Calculated properties

We ran PET-OMAD-S (machine-learned potential) on Cu2TlAlS4 (I-42m) and found that its shear modulus (Hill average) is 26.38 GPa, its Young's modulus (Hill average) is 70.74 GPa, its elastic constant C11 is 95.97 GPa, its elastic constant C12 is 64.87 GPa, its elastic constant C13 is 63.60 GPa and its elastic constant C33 is 91.61 GPa.
We ran DFT-PBEsol on CuAl4GaO8 (R3m, rhombohedral) and found that its energy of formation is -2.49 eV per atom.
When HfSnS4 (C2/c, monoclinic) is calculated with rev-vdW-DF2, the volume is 22.7 Å³ per atom.
When trigonal barium disilicide (P-3m1, trigonal) ((10-10) in-plane biaxial strain of +0.75%) is calculated with SevenNet-0 (machine-learned potential), the volume is 25.7 Å³ per atom. As measured, unstrained BaSi2 (P-3m1) has a volume of 25.20 Å³/atom (diffraction).
When Mg3CdZn4S8 (P3m1, trigonal) is calculated with DFT-r2SCAN, the volume is 21.4 Å³ per atom.
We ran DFT-PBEsol on Bi2ZrO5 (Cmc21) and found that its calculated smallest direct gap is 2.639 eV.
We ran DFT-r2SCAN on KInSe (Cmcm, orthorhombic) (remark: doubtful: the gap is so narrow that the bands may be inverted) and found that its hole mass (harmonic mean over directions) is 0.063 m_e.
When Rh6As3P (Fmm2, orthorhombic) is calculated with SCAN, the density of states within about 0.4 eV of the Fermi level is 0.536 states/eV per atom.